Q: What does revTPSS give for PtGe (space group P63/mmc)?
A: The cell volume per atom is 17 Å^3/atom.
Experimentally, PtGe (Pnma) has a volume of 16.08 Å³/atom (diffraction).